Simulation summary

Q: What does rev-vdW-DF2 give for ZnSnS2 [P-6m2, no. 187] (at 1.5 GPa)?
A: The average volume per atom is 25.8 Å³/atom.

Task: estimate the rigid-ion Morse (force field) result for magnesium metagermanate [C2/m, no. 12] (-0.75% uniaxial strain along [100]).
Answer: average volume per atom 11.0 Å³/atom
Experiment gives unstrained MgGeO3 (C2/c) a volume of 10.88 Å³/atom (293 K, diffraction).

Q: What does MACE-MPA-0 (machine-learned potential) give for ordered Si0.5Ge2.5P4 [Pm, no. 6]?
A: The average volume per atom is 22.6 Å³/atom.

Q: What does PBE give for ruthenium [Fm-3m, no. 225]?
A: The average volume per atom is 13.7 Å³/atom.
In the lab, Ru (P63/mmc) shows a volume of 13.57 Å³/atom (diffraction).

Q: What does PBEsol give for ordered InP0.4As0.6 [C2, no. 5]?
A: The average volume per atom is 27.0 Å³/atom.

Q: What does PET-MAD-S 1.6 (machine-learned potential) give for Al2BiSb [P-4m2, no. 115]?
A: The average volume per atom is 30.9 Å³/atom.

Q: What does MS2 give for Na3Cl2F [I4/mmm]?
A: The average volume per atom is 19.2 Å³/atom.

Task: estimate the PBE+D3(BJ) result for ordered WS0.5Se1.5 [P-6m2, no. 187] (-1% uniaxial strain along [11-20]).
Answer: average volume per atom 19.1 Å³/atom

Task: estimate the MACE-MPA-0 (machine-learned potential) result for CaAl2ZrO6 [R32].
Answer: average volume per atom 10.1 Å³/atom

Task: estimate the PBE+U result for GdAgAl [P21/m, no. 11].
Answer: average volume per atom 22.2 Å³/atom

Q: What does SevenNet-l3i5 (machine-learned potential) give for GeSiO4 [C2]?
A: The average volume per atom is 16.4 Å³/atom.

Task: estimate the PBE result for InGa3P4 [R3m] (-2.4% uniaxial strain along [1-100]).
Answer: average volume per atom 21.9 Å³/atom

Q: What does EAM (force field) give for Zr3Ag [Pm-3m]?
A: The average volume per atom is 21.9 Å³/atom.
When Zr3Ag (P4/mmm) is measured, the volume is 20.78 Å³/atom (diffraction).

Q: What does SevenNet-l3i5 (machine-learned potential) give for Mo2HfCN2 [I4/mmm, no. 139]?
A: The average volume per atom is 11.1 Å³/atom.

Q: What does PET-MAD-S 1.6 (machine-learned potential) give for NaAlNBr [R3m, no. 160] (at 3 GPa)?
A: The average volume per atom is 20.9 Å³/atom.

Q: What does LDA give for ordered Hf0.5Zr0.5C [R-3m, no. 166] (+1% biaxial strain in the (0001) plane)?
A: The average volume per atom is 12.4 Å³/atom.